Calculations on ordered YTe<sub>0.75</sub>Se<sub>1.25</sub> in No. 42 with PBEsol yield a formation energy per atom of -1.5 eV atom⁻¹.
Calculations on TaAu<sub>5</sub> in No. 65 with PBEsol (remark: without LO-TO splitting) yield a top zone-centre optical mode of 148 1/cm.
Calculations on Lu<sub>2</sub>CuAl<sub>3</sub> in No. 8 with r²SCAN+SOC yield a volume per atom of 19 Å3/atom.
Calculations on La<sub>2</sub>AlPb in No. 38 with HSE06 yield a D(E) averaged from about 0.2 eV below to about 0.2 eV above E<sub>F</sub> of 0.792 states/eV per atom, an average Fermi velocity of 2.792 10⁵ m/s, an arithmetic mean of the Voigt and Reuss shear moduli of 31.18 GPa, an aggregate Young's modulus Y (VRH) of 78.46 GPa, a Poisson's ratio (Voigt–Reuss–Hill average) of 0.258 and an aggregate compressional wave velocity V<sub>P</sub> of 3.771 km/s.
Calculations on Li2LuO6Cl in R-3 (at 8 GPa) with r2SCAN yield a volume per atom of 9 Å3/atom.
With PBEsol, we obtain for AuIn in No. 2 a volume per atom of 21 Å3/atom.
Calculations on ordered Cd<sub>0.5</sub>Hg<sub>0.5</sub>Se in No. 8 (-1.5% isotropic strain within the (001) plane) with r2SCAN yield a volume per atom of 29 Å3/atom.
With PET-MAD-S 1.6 (machine-learned potential), we obtain for PtPd<sub>2</sub>Al in No. 123 an arithmetic mean of the Voigt and Reuss shear moduli of 74.30 GPa, an aggregate Young's modulus Y (VRH) of 196.0 GPa, an elastic stiffness coefficient c<sub>11</sub> of 238.0 GPa, an elastic stiffness coefficient c<sub>12</sub> of 164.4 GPa, an elastic stiffness coefficient c<sub>13</sub> of 138.5 GPa and an elastic stiffness coefficient c<sub>33</sub> of 265.9 GPa.
Calculations on InGa2Sb3 in I-4m2 (at 1 GPa) with r2SCAN yield a lowest zone-center optical phonon frequency (negative if imaginary) of 51.44 1/cm, an isotropic average of the lattice thermal conductivity tensor at 300 K of 14.52 W m⁻¹ K⁻¹, a κ<sub>L</sub> perpendicular to c at 300 K of 15.89 W m⁻¹ K⁻¹ and a κ<sub>l</sub>,avg (300 K, no isotope scattering) of 14.70 W m⁻¹ K⁻¹.
With r2SCAN, we obtain for Ba2Cu3AgO4 in C2/m (+1% uniaxial strain along [010]) a lattice parameter along the a axis of 11.53 Å, a lattice constant b of 5.732 Å, a c-axis lattice parameter of 5.863 Å, a volumetric mass density of 6.188 g/cm3, a nearest-neighbor distance averaged over all atoms of 1.995 Å and a d<sub>min</sub>(Ag–first shell) of 2.091 Å.
Calculations on MgSiF<sub>6</sub> (magnesium hexafluorosilicate) in No. 225 with N12 yield a bulk modulus B<sub>0</sub> of 95 GPa.
Calculations on Zr<sub>3</sub>O in No. 167 with PBEsol yield a volume per atom of 17 Å3/atom. Experiment gives Zr3O (R-3c) a volume of 17.83 Å³/atom (diffraction).
With PET-OMAD-S (machine-learned potential), we obtain for Cd<sub>4</sub>SnSe<sub>3</sub>Te<sub>2</sub> in No. 160 (fixed Pb<sub>4</sub>SnSe<sub>3</sub>Te<sub>2</sub> cell) (remark: doubtful: a control may not isolate what it is meant to, or may not be quite as described; without LO-TO splitting) a top zone-centre optical mode of 142 1/cm.
Calculations on Cu<sub>5</sub>In in No. 187 with optPBE-vdW yield a volume per atom of 14 Å3/atom.
Calculations on Mg<sub>4</sub>Rh<sub>3</sub>Cu in No. 166 with PET-OMat-S (machine-learned potential) yield an arithmetic mean of the Voigt and Reuss shear moduli of 53.05 GPa, an aggregate Young's modulus Y (VRH) of 136.0 GPa, an elastic stiffness coefficient c<sub>11</sub> of 186.3 GPa, an elastic stiffness coefficient c<sub>12</sub> of 69.74 GPa, an elastic stiffness coefficient c<sub>13</sub> of 54.15 GPa and an elastic stiffness coefficient c<sub>33</sub> of 206.0 GPa.
Calculations on NaLa2TaO6 in P21/c with r²SCAN+SOC yield a volume per atom of 14 Å3/atom.
Calculations on InGa<sub>3</sub>As<sub>2</sub>Sb<sub>2</sub> in No. 38 with PBEsol yield a formation energy per atom of -0.2 eV atom⁻¹.
Calculations on cubic niobium carbide (-1% isotropic strain within the (110) plane) with LDA yield a volume per atom of 11 Å3/atom. Measurements on unstrained NbC (Fm-3m) find a volume of 11.16 Å³/atom (diffraction).
With HSE06, we obtain for NbNi<sub>2</sub>Si<sub>2</sub> in No. 69 a computed E<sub>gap</sub> of 0.0 eV.
With LDA, we obtain for CdZrO<sub>3</sub> (cadmium zirconate) in No. 62 (remark: doubtful: it includes the strain energy of another functional's geometry) a formation energy per atom of -2.8 eV atom⁻¹.
Calculations on ordered Sn<sub>0.5</sub>Ge<sub>0.5</sub> in No. 44 with PBEsol (remark: without LO-TO splitting) yield a top zone-centre optical mode of 245 1/cm.
With LDA, we obtain for Mg<sub>2</sub>RhIn<sub>3</sub> in No. 166 a volume per atom of 20 Å3/atom.
With LDA, we obtain for AsTe2 in C2/m (+3% shear strain between [001] and [010]) a strain-induced change in total energy of 0.576 meV/atom and a shearing stress of 0.299 GPa.
Calculations on Ca<sub>2</sub>Pd<sub>3</sub>Al in No. 166 with RPA@r²SCAN yield a formation energy per atom of -0.8 eV atom⁻¹.
With rVV10, we obtain for AuAlS<sub>2</sub> in No. 49 a volume per atom of 23 Å3/atom.
With r²SCAN+D3(BJ), we obtain for Cs<sub>2</sub>RbWCl<sub>6</sub> in No. 225 a volume per atom of 32 Å3/atom.
With PET-OMat-S (machine-learned potential), we obtain for Ir<sub>5</sub>Tl in No. 65 a bulk modulus B<sub>0</sub> of 247 GPa.
Calculations on BaZn<sub>2</sub>N<sub>2</sub> in No. 164 with HISS+SOC yield a computed E<sub>gap</sub> of 2.2 eV.
Calculations on TaPd<sub>6</sub>Sn in No. 123 with PBEsol yield an elastic stiffness coefficient c<sub>33</sub> of 275.2 GPa, an elastic stiffness coefficient c<sub>44</sub> of 87.70 GPa, a Poisson's ratio (Voigt–Reuss–Hill average) of 0.322, an aggregate compressional wave velocity V<sub>P</sub> of 4.927 km/s, a transverse sound velocity v<sub>t</sub> of the polycrystalline aggregate of 2.526 km/s and a Debye temperature Θ<sub>D</sub> from the average sound velocity of 339.0 K.
Calculations on InAl3P2Sb2 in Cmm2 with r2SCAN (remark: without LO-TO splitting) yield a top zone-centre optical mode of 375 1/cm.
Calculations on Ag<sub>2</sub>CdSiSe<sub>3</sub>Te in No. 8 (+3% (100) biaxial strain, out-of-plane dimension fixed) with r2SCAN yield a lowest zone-center optical phonon frequency (negative if imaginary) of 30.57 1/cm.
Calculations on In<sub>6</sub>N<sub>5</sub>As in No. 157 with PBEsol yield a bulk modulus B<sub>0</sub> of 115 GPa.